Calculations on ordered Al₀.₇₅Ga₀.₂₅N [Pm3̄m] with GW (G0W0@PBEsol) yield a calculated band gap of 3.39 eV. Experiment gives Al0.75Ga0.25N (alloy, wurtzite, P63mc) a band gap of 5.25 eV (film, 300 K, deep-UV photoluminescence).

With SCAN, we obtain for β-BiI [C2/m] a calculated band gap of 0.65 eV. Experiment gives it a band gap of 0.14 eV (ARPES on cleaved).

Calculations on ZrTiSi2 [Pmn21] (+2% biaxial strain in the (010) plane) with PET-OMat-S (machine-learned potential) yield a volume of 16.8 Å³ per atom.

With vdW-DF-cx, we obtain for ZnPbO₂ (zinc lead oxide) [P4mm] (+1.6% [110] uniaxial strain, lateral dimensions fixed) (remark: doubtful: it relaxed to a cell whose proportions differ from the given one's by over 8%) an energy relative to the unstrained cell of 2.810 meV/atom and a uniaxial stress, positive in tension of 3.657 GPa.

With RPBE, we obtain for NaO [P-62m] (remark: doubtful: it includes the strain energy of another functional's geometry) a formation energy of -0.93 eV per atom. Experiment gives it a formation enthalpy of -510.9 kJ/mol for Na2O2, or -1.324 eV/atom (298 K).

Calculations on Zr₃GeO₈ [Amm2] with SevenNet-l3i5 (machine-learned potential) yield a volume of 11.6 Å³ per atom. In experiments on Zr3GeO8 (I-42m), the volume is 10.91 Å³/atom (diffraction).

Calculations on rock-salt potassium fluoride (+1% uniaxial deformation along [111]) with LDA yield a volume of 17.2 Å³ per atom. As measured, unstrained KF (Fm-3m) has a volume of 19.11 Å³/atom (diffraction).

With PBEsol, we obtain for Sr3Ga [Fm-3m] (remark: without LO-TO splitting) a highest zone-center phonon of 118 cm⁻¹.

Calculations on sphalerite-type zinc telluride with LDA yield a density of 5.916 g/cm³, a mean distance to the nearest neighbour of 2.601 Å, a lattice constant a of 6.006 Å and a mean distance from the Zn site to its 4 nearest neighbours of 2.601 Å. Experiment gives it a density of 5.7 g/cm³ (zincblende) and a = 6.101 Å (zincblende, 298 K).

Calculations on ScFe₆Ge₆ (scandium iron germanide) [P6/mmm] (+0.75% shear, axes [11̄00] and [112̄0]) with PBE yield a density of states within about 0.4 eV of the Fermi level of 0.792 states/eV per atom, a spin polarisation near the Fermi level of -21.69 %, a largest spin moment on one atom of 1.897 μB, an energy relative to the unstrained cell of 0.186 meV/atom and a shear stress of 0.562 GPa. Experimentally, unstrained ScFe6Ge6 (P6/mmm) has an ordered moment of 1.52 μB (for Fe, 2 K, powder neutron diffraction).

Calculations on the Fe-Pt-Pd compound Fe₂Pt₃Pd₃ [P4mm] with PBE yield a density of states within about 0.2 eV of the Fermi level of 1.029 states/eV per atom, a spin polarisation near the Fermi level of -40.18 % and a largest spin moment on one atom of 3.277 μB.

Calculations on niobium monoxide [Pm3̄m] (+2% (001) biaxial strain, out-of-plane dimension fixed) with MACE-MPA-0 (machine-learned potential) (remark: without LO-TO splitting) yield a highest zone-center phonon of 435 cm⁻¹.

With PBE, we obtain for the Co-Fe compound CoFe [Cmmm] a magnetic moment of 2.17 μB per atom. When CoFe (Pm-3m) is measured, the saturation moment per atom is 2.5 μB (0 K).

Calculations on CaZnO₂ (calcium zinc oxide) [P4̄m2] with LDA yield a formation energy of -2.35 eV per atom.

With MACE-MPA-0 (machine-learned potential), we obtain for the Lu-Ga-Sn compound LuGaSn [Imma] (at p = 3 GPa) a volume of 22.3 Å³ per atom.

Calculations on DyCoGa [Pnma] with PBE yield a lattice constant a of 7.049 Å, a lattice constant b of 4.416 Å and a lattice constant c of 6.843 Å.

With PBE, we obtain for Fe3Ni2 [P4/mmm] (+1.5% biaxial strain in the (100) plane) (remark: doubtful) an energy relative to the unstrained cell of 5.899 meV/atom.

Calculations on a two-dimensional crystal of ZrSn₃S₈ (zirconium tin sulfide) (biaxially strained in plane by +1.2%) with HSE06 yield an electron affinity of 5.69 eV.

With PBEsol, we obtain for the Nb-Ru-Co compound Nb₂Ru₃Co₃ [P4̄m2] (-1% uniaxial deformation along [100]) a lattice constant c of 7.436 Å, a density of 10.69 g/cm³, a mean distance to the nearest neighbour of 2.603 Å, a shortest distance from Nb to its first shell of neighbours of 2.590 Å, a longest distance from Nb to its first shell of neighbours of 2.678 Å and a mean transverse strain of 0.391 %.

Calculations on GeSi3O8 [C2/m] with HSE06@PBE yield a calculated band gap of 6.06 eV.

With r2SCAN+D3(BJ), we obtain for K₂CuGaCl₆ (potassium copper gallium chloride) [Fm3̄m] (remark: doubtful) a density of states within about 0.2 eV of the Fermi level of 0.051 states/eV per atom.

Calculations on HfTaC2 [P-4m2] (+2% biaxial strain in the (100) plane, other dimensions held) with PBE yield a density of states within about 0.2 eV of the Fermi level of 0.339 states/eV per atom and a mean Fermi velocity of 5.831 10⁵ m/s.

Calculations on the Mn-Fe-Pd compound MnFePd₂ [I4̄m2] with PET-OMat-S (machine-learned potential) (remark: not the ground state) yield a lowest optical phonon at the zone centre (negative if imaginary) of 142.8 cm⁻¹.

Calculations on ordered Sn₀.₅Ge₀.₅S [Cmc2₁] with LDA yield a hole mass (harmonic mean over directions) of 0.339 m_e.

Calculations on the Cu-Al compound CuAl₅ [R3̄c] (lattice parameters set to MoAl₅ values) with PBE yield a calculated band gap of 0.00 eV.

Calculations on Sr2HfTiO6 [Amm2] with rSCAN (remark: doubtful: it includes the strain energy of another functional's geometry) yield a formation energy of -3.60 eV per atom.

With r²SCAN, we obtain for ordered In₀.₅Ga₀.₅N [P3m1] a volume of 13.5 Å³ per atom.

With r²SCAN, we obtain for rock-salt lead selenide a lattice constant a of 6.179 Å, a density of 8.057 g/cm³ and a mean distance to the nearest neighbour of 3.090 Å. When it is measured, a = 6.147 Å (300 K) and the density is 8.15 g/cm³ (cubic).

With mBJ, we obtain for Hg₂Mg₂S₃Se [P3m1] a hole mass (harmonic mean over directions) of 0.502 m_e.

Calculations on In₆AlP₅As₂ [I4mm] with PET-OMAD-S (machine-learned potential) yield a lowest optical phonon at the zone centre (negative if imaginary) of 23.61 cm⁻¹.

With PBE, we obtain for ordered Al₁.₅Ga₀.₅O₃ [R32] (R32 atomic arrangement with 39% mixed pairs) an energy relative to the R3 order of 7.555 meV/atom.

Calculations on ordered Hf₀.₇₅Zr₀.₂₅N [Pm3̄m] with PBE yield a formation energy of -1.70 eV per atom.